Computed values

MACE-MPA-0+D3(BJ) (machine-learned potential) run on Li2TaNbO6 in R-3 (remark: without LO-TO splitting) finished: highest phonon wavenumber at q = 0 (without LO–TO splitting) = 898 1/cm
GGA-PBE run on TeO2 in P43212, -1.6% biaxial strain in the (001) plane (remark: without LO-TO splitting) finished: highest phonon wavenumber at q = 0 (without LO–TO splitting) = 729 1/cm; vs measured: unstrained TeO2 (P43212): highest zone-centre phonon = 786 cm⁻¹ (single crystal, 85 K, Raman scattering)
GGA-PBE run on titanium monosilicide (TiSi) in No. 65, -1.2% [001] uniaxial strain (remark: without LO-TO splitting) finished: highest phonon wavenumber at q = 0 (without LO–TO splitting) = 360 1/cm
PET-MAD-S 1.6 (machine-learned potential) run on ordered GaSb0.8As0.2 in No. 119 (remark: without LO-TO splitting) finished: highest phonon wavenumber at q = 0 (without LO–TO splitting) = 248 1/cm
DFT-LDA run on MoTe2, sheet (remark: without LO-TO splitting) finished: highest phonon wavenumber at q = 0 (without LO–TO splitting) = 299 1/cm
GGA-PBEsol run on rhombohedral Al4C3 in R-3m (remark: without LO-TO splitting) finished: highest phonon wavenumber at q = 0 (without LO–TO splitting) = 857 1/cm; vs measured: highest zone-centre phonon = 864.4 cm⁻¹ (powder, Raman)
MACE-MPA-0 (machine-learned potential) run on MgZnO2 in P3m1, +1% biaxial strain in the (11-20) plane (remark: without LO-TO splitting) finished: highest phonon wavenumber at q = 0 (without LO–TO splitting) = 501 1/cm
r²SCAN run on ordered K0.5Li0.5Te in No. 194, at 6 gigapascals (remark: without LO-TO splitting) finished: highest phonon wavenumber at q = 0 (without LO–TO splitting) = 257 1/cm
GGA-PBE run on ordered Si0.5Sn0.5 in No. 15, +0.5% (001) biaxial strain (remark: without LO-TO splitting) finished: highest phonon wavenumber at q = 0 (without LO–TO splitting) = 454 1/cm
MACE-MPA-0 (machine-learned potential) run on cuprous aluminate (CuAlO2) in No. 166 (remark: without LO-TO splitting) finished: highest phonon wavenumber at q = 0 (without LO–TO splitting) = 588 1/cm; vs measured: highest zone-centre phonon = 767 cm⁻¹ (delafossite, powder, Raman spectroscopy)
PBE+D4 run on tellurium-I, +2% (0001) biaxial strain (remark: without LO-TO splitting) finished: highest phonon wavenumber at q = 0 (without LO–TO splitting) = 129 1/cm; vs measured: unstrained Te (trigonal, P3121): highest zone-centre phonon = 140 cm⁻¹ (300 K, Raman scattering)
PET-MAD-S 1.6 (machine-learned potential) run on Ti3B2Si in No. 194 (remark: without LO-TO splitting) finished: highest phonon wavenumber at q = 0 (without LO–TO splitting) = 603 1/cm
GGA-PBEsol run on layered LCO in No. 166, +1.5% [0001] uniaxial strain (remark: without LO-TO splitting) finished: highest phonon wavenumber at q = 0 (without LO–TO splitting) = 582 1/cm; vs measured: unstrained LiCoO2 (rhombohedral layered, R-3m): highest zone-centre phonon = 595 cm⁻¹ (Raman spectroscopy)
EAM (force field) run on α-cobalt in No. 194, +1.2% (0001) biaxial strain (remark: without LO-TO splitting) finished: highest phonon wavenumber at q = 0 (without LO–TO splitting) = 362 1/cm
GGA-PBEsol run on TiSiC2 in R3m, -0.8% uniaxial strain along [0001] (remark: without LO-TO splitting) finished: highest phonon wavenumber at q = 0 (without LO–TO splitting) = 761 1/cm
r²SCAN+rVV10 run on lanthanum disilicate (La2Si2O7) in No. 227, -2.4% [001] uniaxial strain (remark: without LO-TO splitting) finished: highest phonon wavenumber at q = 0 (without LO–TO splitting) = 687 1/cm
EAM (force field) run on intermetallic TiMo in No. 221, cell parameters taken from WMo (remark: without LO-TO splitting) finished: highest phonon wavenumber at q = 0 (without LO–TO splitting) = 261 1/cm
GGA-PBE run on double perovskite MgPb2TeO6 in No. 225, +0.5% (001) biaxial strain (remark: without LO-TO splitting) finished: highest phonon wavenumber at q = 0 (without LO–TO splitting) = 725 1/cm; vs measured: unstrained MgPb2TeO6 (Fm-3m): highest zone-centre phonon = 761 cm⁻¹ (powder, Raman)
GGA-PBE run on rock-salt NaCl (remark: without LO-TO splitting) finished: highest phonon wavenumber at q = 0 (without LO–TO splitting) = 152 1/cm; vs measured: NaCl (Fm-3m): highest zone-centre phonon = 164 cm⁻¹ (film, far-infrared transmission)
r²SCAN run on α-titanium (remark: without LO-TO splitting) finished: highest phonon wavenumber at q = 0 (without LO–TO splitting) = 168 1/cm
r²SCAN+rVV10 run on BAs in P63/mmc, -0.5% biaxial strain in the (0001) plane (remark: without LO-TO splitting) finished: highest phonon wavenumber at q = 0 (without LO–TO splitting) = 855 1/cm; vs measured: unstrained BAs (zinc blende, F-43m): highest zone-centre phonon = 698 cm⁻¹ (single crystal, 294 K, Raman spectroscopy)
rev-vdW-DF2 run on tin(IV) nitride (Sn3N4) in No. 220 (remark: without LO-TO splitting) finished: highest phonon wavenumber at q = 0 (without LO–TO splitting) = 667 1/cm
GGA-PBEsol run on lutetium scandium aluminum oxide Lu2ScAlO6 in No. 123 (remark: without LO-TO splitting) finished: highest phonon wavenumber at q = 0 (without LO–TO splitting) = 888 1/cm
GGA-PBE run on Sn4C3Ge in No. 215 (remark: without LO-TO splitting) finished: highest phonon wavenumber at q = 0 (without LO–TO splitting) = 499 1/cm
Stillinger-Weber (force field) run on WMoSe4, sheet, +2.4% uniaxial strain along a shortest lattice vector (remark: without LO-TO splitting) finished: highest phonon wavenumber at q = 0 (without LO–TO splitting) = 392 1/cm
r²SCAN run on CdZnS2 in P3m1 (remark: without LO-TO splitting) finished: highest phonon wavenumber at q = 0 (without LO–TO splitting) = 328 1/cm
PET-MAD-S 1.6 (machine-learned potential) run on OsGe in P213 (remark: without LO-TO splitting) finished: highest phonon wavenumber at q = 0 (without LO–TO splitting) = 326 1/cm
GGA-PBE run on HfTi4N5 in R-3m (remark: without LO-TO splitting) finished: highest phonon wavenumber at q = 0 (without LO–TO splitting) = 576 1/cm
GGA-PBEsol run on cobalt nickel telluride CoNiTe2 in No. 164, +2% [0001] uniaxial strain (remark: without LO-TO splitting) finished: highest phonon wavenumber at q = 0 (without LO–TO splitting) = 216 1/cm
PBE+D2 run on antifluorite rubidium sulphide (remark: without LO-TO splitting) finished: highest phonon wavenumber at q = 0 (without LO–TO splitting) = 170 1/cm
PBE+D3 run on CdHgSeTe in No. 160 (remark: without LO-TO splitting) finished: highest phonon wavenumber at q = 0 (without LO–TO splitting) = 161 1/cm
CHGNet 0.3.0 (machine-learned potential) run on tin diiodide (SnI2), atomically thin sheet, cell parameters taken from GeI2 (remark: without LO-TO splitting) finished: highest phonon wavenumber at q = 0 (without LO–TO splitting) = 95 1/cm